Calculations on La2 O5 S2 Zr2 (space group #139) (at a pressure of 6 GPa) with HSE06 yield a calculated lowest direct band-gap energy E_dir of 3.145 eV.

In experiments on unstrained N1 Nb1 O2 Sr1 (alloy, I4/mcm), the band gap is 1.9 eV (optical absorption edge). With LDA, we obtain for N1 Nb1 O2 Sr1 (space group #108) (+0.5% [110] uniaxial strain) a calculated lowest direct band-gap energy E_dir of 1.380 eV.

With r2SCAN+rVV10+SOC, we obtain for Bi2 K1 Nb1 O6 (space group #12) a calculated lowest direct band-gap energy E_dir of 3.084 eV.

Calculations on Pb1 S1 Se1 Sn1 (space group #10) with HSE06 yield a calculated lowest direct band-gap energy E_dir of 0.151 eV.

Calculations on Al2 In1 N4 Sc1 (space group #10) with LDA yield a calculated lowest direct band-gap energy E_dir of 1.865 eV.

With evGW@r2SCAN, we obtain for O9 Sc4 Sr3 (space group #148) a calculated lowest direct band-gap energy E_dir of 6.304 eV.

Calculations on Bi1 Ca2 Na2 Sb1 (space group #99) with r²SCAN yield a calculated lowest direct band-gap energy E_dir of 1.561 eV.

Calculations on Cd1 Rb2 Se4 Th1 (space group #10) with DD-PBE0 yield a calculated lowest direct band-gap energy E_dir of 2.925 eV.

With PBEsol+D3(BJ), we obtain for Ba2BiSbO6 (space group R-3) (-2% biaxial strain in the (0001) plane) a calculated lowest direct band-gap energy E_dir of 2.503 eV.

Calculations on Li1 S1 Tl1 (space group #156) with PBEsol yield a calculated lowest direct band-gap energy E_dir of 1.713 eV.

Calculations on Al1 As1 La1 P1 (space group #9) (using the InAlPAs cell parameters) with HSE06 yield a calculated lowest direct band-gap energy E_dir of 1.222 eV.

In experiments on unstrained BaMoO4 (scheelite, I41/a), the optical gap is 4.3 eV (powder, solid-state synthesis at 900 C, crystallite size 154 nm, UV-Vis absorption). Calculations on tetragonal barium molybdate(VI) (+0.8% [100] uniaxial strain) with HSE06 yield a calculated lowest direct band-gap energy E_dir of 5.582 eV.

In the lab, LaLuO3 (perovskite, Pnma) shows an optical gap of 5.6 eV. With LAK, we obtain for lanthanum lutetium oxide (space group #148) a calculated lowest direct band-gap energy E_dir of 4.756 eV.

Calculations on Bi1 F2 S2 Sb1 (space group #31) with HSE06+D3(BJ) yield a calculated lowest direct band-gap energy E_dir of 2.478 eV.

Calculations on Al2 As4 Ga3 P1 (space group #160) with r²SCAN yield a calculated lowest direct band-gap energy E_dir of 1.533 eV.

As measured, Cu3N (Pm-3m) has a smallest direct gap of 1.77 eV (direct Tauc gap, N-rich film sputtered in N2+Ar at 3.5 Pa, surface oxidised, transmission). Calculations on cubic tricopper nitride (biaxially strained by +1.5% in the (001) plane) with LAK yield a calculated lowest direct band-gap energy E_dir of 1.216 eV.

With HSE06, we obtain for Cd3 S2 Se4 Zn3 (space group #156) (+0.8% [1-100] uniaxial strain) a calculated lowest direct band-gap energy E_dir of 1.766 eV, a strain energy Es of 0.291 meV/atom and a uniaxial stress (tension positive) of 0.468 GPa.

Calculations on CdZn3Te4 (space group R3m) (+4.5% uniaxial strain along [11-20]) with GW (G0W0@r2SCAN) yield a calculated lowest direct band-gap energy E_dir of 1.971 eV.

Calculations on F2 Lu2 O1 Se1 (space group #166) with HSE06 yield a calculated lowest direct band-gap energy E_dir of 3.817 eV.

With HSE06, we obtain for ordered Ge0.25Si0.75 (space group #122) (+3% [100] uniaxial strain) a calculated lowest direct band-gap energy E_dir of 1.021 eV, a strain energy Es of 7.544 meV/atom and a uniaxial stress (tension positive) of 3.961 GPa.

With TASK, we obtain for Ag1 Cd1 Cu1 Se4 Sn1 (space group #82) a calculated lowest direct band-gap energy E_dir of 0.373 eV.

Calculations on Al2 Hf1 Mg1 O6 (space group #146) (using the MgSc2HfO6 cell parameters) with DD-RSH-CAM yield a calculated lowest direct band-gap energy E_dir of 7.257 eV.

As measured, unstrained LiTaO3 (R3c) has a smallest direct gap of 4.9 eV (298 K). With r²SCAN, we obtain for ferroelectric lithium metatantalate (space group #161) (biaxially strained by +1.6% in the (10-10) plane) a calculated lowest direct band-gap energy E_dir of 4.256 eV.

With HSE06, we obtain for SrAgO2 (space group C2/m) (+2.4% uniaxial strain along [001]) a calculated lowest direct band-gap energy E_dir of 1.710 eV.

With HSE06, we obtain for Ba3MoO6 (space group R-3) a calculated lowest direct band-gap energy E_dir of 3.858 eV.

In experiments on ZnGeAs2 (I-42d), the band gap is 1.15 eV (chalcopyrite, 300 K). Calculations on chalcopyrite zinc germanium diarsenide with PBE0 yield a calculated lowest direct band-gap energy E_dir of 1.623 eV.

With DD-RSH-CAM, we obtain for Ag1 Ba2 Br6 Rb1 (space group #146) a calculated lowest direct band-gap energy E_dir of 6.491 eV.

As measured, Ba1 Bi2 Mn2 (I4/mmm) has an ordered moment of 3.83 μB (ThCr2Si2-type, single crystal, for Mn, 4 K, single-crystal neutron diffraction). Calculations on Ba1 Bi2 Mn2 (space group #139) with HSE06 yield a calculated lowest direct band-gap energy E_dir of 0.912 eV and a highest spin magnetic moment among all atomic sites of 4.598 Bohr magnetons.

With TPSSh, we obtain for Cl6 In1 K1 Na2 (space group #148) a calculated lowest direct band-gap energy E_dir of 5.016 eV.

Calculations on I6 Pb1 Tl1 Y1 (space group #149) with r2SCAN+SOC yield a calculated lowest direct band-gap energy E_dir of 2.683 eV.

Measurements on MgMoO4 (C2/m) find a band gap of 4.97 eV (single crystal, optical absorption edge). With rVV10, we obtain for magnesium molybdate (space group #141) a calculated lowest direct band-gap energy E_dir of 3.564 eV.

With HSE06, we obtain for Be2 S1 Te4 Zn3 (space group #160) a calculated lowest direct band-gap energy E_dir of 1.874 eV and an orientationally averaged effective hole mass (harmonic average) of 0.296 m0.